Calculated properties

[r2SCAN+rVV10] HoYCl₆ [F222]: density = 3.19 g/cm³, energy above competing phases = 16 meV/atom
[r²SCAN] K2AsF5 [Cmcm]: volume = 16 Å³/atom
[VASP (PBEsol with hybrid band edges)] 600 °C-grown Ge with 10^20.11/cm³ Ga doping (remark: in holes, at the solubility limit): log10 of the doping limit per cm³ = 20.39
[band alignment in G0W0 (on r2SCAN's bands)] ZnAl₂Se₃S(123̄2) [R3̄m]: ionisation energy by G0W0 at the most stable face = 7.23 eV, electron affinity by G0W0 = 4.14 eV
[HSE06] double perovskite Cs₂CuSbCl₆: computed band gap = 1.7 eV; vs observed: Cs2CuSbCl6 (double perovskite, Fm-3m): optical gap 1.5 eV (film, 298 K, direct, UV-Vis Tauc plot)
[r2SCAN+rVV10] RbIr₂P₂ [I4/mmm]: volume = 21 Å³/atom
[r2SCAN+rVV10] HgU₂O₇(111̄) [C2/m]: ionization energy = 7.3 eV
[r2SCAN with spin-orbit coupling] Na₂PbF₆ [Immm]: spin splitting at the valence edge in r2SCAN = 0.000 meV, Rashba coefficient of the valence edge in r2SCAN = 0.00 eV Å, spin splitting at the conduction edge in r2SCAN = 0.000 meV, Rashba coefficient of the conduction edge in r2SCAN = 0.00 eV Å, valley splitting of the valence edge in r2SCAN = 0.000 meV
[r²SCAN] cubic Hf₃N₄ [I4̄3d]: energy of formation = -1.8 eV/atom
[GGA-PBEsol] +0%-strained GaN heterostructure with four AlN and then three GaN monolayers, a top layer of NbN and indium in plane 2 of the channel (remark: planes in order from the GaN): sheet density = 7.56 10¹²/cm², mean barrier height = 1.30 eV, least buckling of a nitride plane = 0.57 Å, depth of the electron gas = 3.72 Å, subband splitting = 0.796 eV
[r2SCAN+rVV10] Ti₃As₂S₆ [R3̄m]: energy of formation = -1.2 eV/atom
[r²SCAN] Ca3Cu2Si2 [Immm]: density = 3.15 g/cm³, cohesive energy = 3.68 eV/atom, states at Fermi level = 0.557 per eV per atom
[r²SCAN] Sr₃NiCu₂ [C2/m]: volume = 30 Å³/atom
[r2SCAN+rVV10] KGeI3 [R3c]: computed band gap = 1.5 eV
[r²SCAN] KSn₂F₅ [P3]: volume = 18 Å³/atom
[r2SCAN+rVV10] BaYb3Si5 [Cmcm]: net moment = 0.0 μB/atom
[our DFT code (PBE)] GaInPSb strained by +0% and capped with MgZn₂CdSe₄, cation layer first (remark: positive if it keeps its carrier in the second material): valence band offset = 1.43 eV, conduction band offset = -0.0203 eV
[r²SCAN] Mg₃Zn₂F₁₀ [C2/m]: density = 3.83 g/cm³, energy above competing phases = 20 meV/atom, cohesive energy = 4.44 eV/atom
[our DFT code (PBE)] (111) surface of silver at 100 Pa and 150 °C: lowest exchange energy with the second layer = 0.00 eV, barrier of O + H = 0.83 eV, barrier of OH + H = 0.84 eV
[r2SCAN+rVV10] Ag₂PbO₂ [C2/c]: volume = 17 Å³/atom; vs observed: volume 17.30 Å³/atom (diffraction)
[derived from a search for surface states (r2SCAN+rVV10)] Tl₃BS₃ [R3m]: share of the crystal's semilocal gap that the face keeps = 100 %
[PET-MAD corrected by r2SCAN+U, by classical dynamics] BaNiO₂ [Cmcm], element: O, temperature: 1200, vacancies: 2 (remark: an upper limit): log10 of O's tracer diffusion coefficient (or its upper limit) at 1200 K with 2% of its sites empty, in dynamics under a potential corrected by DFT = -8.19 cm²/s, log ionic conductivity of O (or its upper limit) at 1200 K with 2% of its sites empty = -2.93 log₁₀ of S/cm
[r2SCAN+rVV10] CsSiN₂H(110) [Immm]: ionization energy = 2.5 eV
[r²SCAN] BaIr₂B₂H(001) [P4/mmm], another cut: surface energy = 0.8 J/m2
[GGA-PBE] +1.5%-strained surface of NC–Si–O–Si–Cl dimers: strain and crowding energy = 0.46 eV per dimer
[GGA-PBE] fluorite PaO₂(331): work function = 2.4 eV
[optB86b-vdW] KGaS2 [C2/c], no spin: energy of formation = -1.1 eV/atom
[DD-r2SCANH with spin-orbit coupling] Cs₂Mg₂(SO₄)₃ [P2₁3]: excess of the least direct gap over the band gap by DD-r2SCANH = 0.01 eV
[our DFT code (r2SCAN)] GaAs with 40% GaP, doped with 10^17.15 cm⁻³ Be, grown at 600 °C with anion share 0.4 (remark: an upper limit): log10 of the compensating charge per cm³ = 12
[r²SCAN] Li₂SO₄ [I4̄2d]: energy of formation = -2.0 eV/atom; vs observed: Li2SO4 (β, P21/c): formation enthalpy -343.33 kcal/mol, or -2.1269 eV/atom
[r2SCAN+rVV10] Sr2SnF6 [C2/m]: density = 4.58 g/cm³, energy above competing phases = 15 meV/atom, cohesive energy = 5.07 eV/atom
[r²SCAN] Tm₂AlSi₂(112) [Immm]: work function = 3.8 eV